Crystal  Symmetry  Method  Result  experiment
FeN2H6PO4  P2_1/c  r2SCAN+U  gap slope with pressure -2.1 meV/GPa; calculated gap slope with log volume 0.11 eV; calculated least direct gap slope with log volume 0.13 eV; log moment slope with log volume 0.01; hydrostatic bulk modulus 54.3 GPa  -
Ru2Ca4O9  P2_1/c  DFT (r2SCAN)  gap slope with pressure -5.1 meV/GPa; calculated gap slope with log volume 0.73 eV; calculated least direct gap slope with log volume 0.68 eV; log moment slope with log volume 0.33; hydrostatic bulk modulus 144 GPa  -
C14H18BrClN2  P-1  r2SCAN+rVV10  gap slope with pressure -89.8 meV/GPa; calculated gap slope with log volume 0.99 eV; calculated least direct gap slope with log volume 0.92 eV; hydrostatic bulk modulus 11.1 GPa  -
Bi4Ba8OF2  I4/mmm  r2SCAN+rVV10  gap slope with pressure -45.7 meV/GPa; calculated gap slope with log volume 1.72 eV; calculated least direct gap slope with log volume 1.72 eV; hydrostatic bulk modulus 37.6 GPa  -
Ca3La3(BO3)5  P63mc  DFT (r2SCAN)  gap slope with pressure 52.7 meV/GPa; calculated gap slope with log volume -6.34 eV; calculated least direct gap slope with log volume -6.41 eV; hydrostatic bulk modulus 120 GPa  -
Y3NTe3  P21/c  r2SCAN+rVV10  gap slope with pressure -48.1 meV/GPa; calculated gap slope with log volume 2.60 eV; calculated least direct gap slope with log volume 2.67 eV; hydrostatic bulk modulus 54.2 GPa  -
GeVF4  Pmn21  r2SCAN+U  gap slope with pressure 30.8 meV/GPa; calculated gap slope with log volume -1.25 eV; calculated least direct gap slope with log volume -1.04 eV; log moment slope with log volume 0.01; hydrostatic bulk modulus 40.4 GPa  -
AlNaH3BP2O10  C2/c  DFT (r2SCAN)  gap slope with pressure 86.0 meV/GPa; calculated gap slope with log volume -6.15 eV; calculated least direct gap slope with log volume -6.15 eV; hydrostatic bulk modulus 71.6 GPa  -
FeVP2O8  P2_1/m  r2SCAN+U  gap slope with pressure -19.2 meV/GPa; calculated gap slope with log volume 1.22 eV; calculated least direct gap slope with log volume 1.21 eV; log moment slope with log volume 0.06; hydrostatic bulk modulus 63.6 GPa  -
N4H14S2O8  P-1  r2SCAN+rVV10  gap slope with pressure 142 meV/GPa; calculated gap slope with log volume -3.65 eV; calculated least direct gap slope with log volume -3.57 eV; hydrostatic bulk modulus 25.8 GPa  -
MgZnNiTi3O9  P3  r2SCAN+U  gap slope with pressure -4.1 meV/GPa; calculated gap slope with log volume 0.78 eV; calculated least direct gap slope with log volume 0.77 eV; log moment slope with log volume 0.01; hydrostatic bulk modulus 189 GPa  -
KIO3  R3  DFT (r2SCAN)  gap slope with pressure -145 meV/GPa; calculated gap slope with log volume 3.99 eV; calculated least direct gap slope with log volume 3.99 eV; hydrostatic bulk modulus 27.5 GPa  -
Mg2CuTeO6  P1  DFT (r2SCAN)  gap slope with pressure -40.8 meV/GPa; calculated gap slope with log volume 5.33 eV; calculated least direct gap slope with log volume 5.05 eV; log moment slope with log volume 0.08; hydrostatic bulk modulus 131 GPa  -
Mn3MgO7  R-3  r2SCAN+U  gap slope with pressure 14.5 meV/GPa; calculated gap slope with log volume -1.34 eV; calculated least direct gap slope with log volume -1.86 eV; log moment slope with log volume 0.23; hydrostatic bulk modulus 92.2 GPa  -
C4H5LiO2  C2/c  r2SCAN+rVV10  gap slope with pressure -166 meV/GPa; calculated gap slope with log volume 2.56 eV; calculated least direct gap slope with log volume 1.52 eV; hydrostatic bulk modulus 15.4 GPa  -
Ni2FeTaO6  R3  r2SCAN+U  gap slope with pressure -1.6 meV/GPa; calculated gap slope with log volume 0.33 eV; calculated least direct gap slope with log volume 0.25 eV; log moment slope with log volume 0.08; hydrostatic bulk modulus 200 GPa  -
Cr5KSe8  C2/m  DFT (r2SCAN)  gap slope with pressure -43.1 meV/GPa; calculated gap slope with log volume 2.14 eV; calculated least direct gap slope with log volume 1.01 eV; log moment slope with log volume 0.39; hydrostatic bulk modulus 49.7 GPa  -
BaGeTe2  C2/c  r2SCAN+rVV10  gap slope with pressure -73.1 meV/GPa; calculated gap slope with log volume 1.78 eV; calculated least direct gap slope with log volume 0.62 eV; hydrostatic bulk modulus 24.4 GPa  -
Ba2CuWO6  I4/mmm  DFT (r2SCAN)  gap slope with pressure -30.9 meV/GPa; calculated gap slope with log volume 3.69 eV; calculated least direct gap slope with log volume 3.01 eV; log moment slope with log volume 0.02; hydrostatic bulk modulus 119 GPa  -
SnCrPtO6  P4_2nm  DFT (r2SCAN)  gap slope with pressure 8.5 meV/GPa; calculated gap slope with log volume -1.98 eV; calculated least direct gap slope with log volume -1.75 eV; log moment slope with log volume 1.15; hydrostatic bulk modulus 234 GPa  -
CuSbTe2  Pnma  r2SCAN+rVV10  gap slope with pressure -40.2 meV/GPa; calculated gap slope with log volume 1.65 eV; calculated least direct gap slope with log volume -1.36 eV; hydrostatic bulk modulus 41.0 GPa  -
CrKF3  P4/mmm  r2SCAN+U  gap slope with pressure -36.1 meV/GPa; calculated gap slope with log volume 2.39 eV; calculated least direct gap slope with log volume 2.23 eV; log moment slope with log volume 0.11; hydrostatic bulk modulus 66.3 GPa  -
C4H6N10  P2_1/c  r2SCAN+rVV10  gap slope with pressure -98.6 meV/GPa; calculated gap slope with log volume 2.11 eV; calculated least direct gap slope with log volume 2.25 eV; hydrostatic bulk modulus 21.4 GPa  -
FeH2P3O10  P21/c  r2SCAN+U  gap slope with pressure 15.6 meV/GPa; calculated gap slope with log volume -0.49 eV; calculated least direct gap slope with log volume -0.50 eV; log moment slope with log volume 0.00; hydrostatic bulk modulus 31.5 GPa  -
BiS2  P21  r2SCAN+rVV10  gap slope with pressure -21.8 meV/GPa; calculated gap slope with log volume 0.84 eV; calculated least direct gap slope with log volume 0.96 eV; hydrostatic bulk modulus 38.6 GPa  BiS2 (monoclinic high-pressure phase, C2/m): bulk modulus = 35.5 GPa (powder XRD in diamond anvil cell)
antifluorite K2O  Fm-3m  DFT (r2SCAN)  gap slope with pressure 106 meV/GPa; calculated gap slope with log volume -3.45 eV; calculated least direct gap slope with log volume -4.92 eV; hydrostatic bulk modulus 32.5 GPa  -
TaSrF7  P2_1/m  DFT (r2SCAN)  gap slope with pressure 1.8 meV/GPa; calculated gap slope with log volume -0.11 eV; calculated least direct gap slope with log volume -0.33 eV; hydrostatic bulk modulus 58.6 GPa  -
V2SrO5  Pmmn  r2SCAN+U  gap slope with pressure -23.0 meV/GPa; calculated gap slope with log volume 1.27 eV; calculated least direct gap slope with log volume 0.80 eV; log moment slope with log volume 0.18; hydrostatic bulk modulus 55.4 GPa  -
TiGeSe3  Pnma  r2SCAN+rVV10  gap slope with pressure -16.0 meV/GPa; calculated gap slope with log volume 0.39 eV; calculated least direct gap slope with log volume 0.36 eV; hydrostatic bulk modulus 24.7 GPa  -
TaTiLaO6  C2  DFT (r2SCAN)  gap slope with pressure 2.3 meV/GPa; calculated gap slope with log volume -0.27 eV; calculated least direct gap slope with log volume -0.58 eV; hydrostatic bulk modulus 118 GPa  -
Cr5NiO9  P-3  r2SCAN+U  gap slope with pressure -4.2 meV/GPa; calculated gap slope with log volume 0.94 eV; calculated least direct gap slope with log volume 1.32 eV; log moment slope with log volume 0.28; hydrostatic bulk modulus 224 GPa  -
β-HgB4O7  -  DFT (r2SCAN)  gap slope with pressure 34.6 meV/GPa; calculated gap slope with log volume -4.97 eV; calculated least direct gap slope with log volume -6.62 eV; hydrostatic bulk modulus 143 GPa  -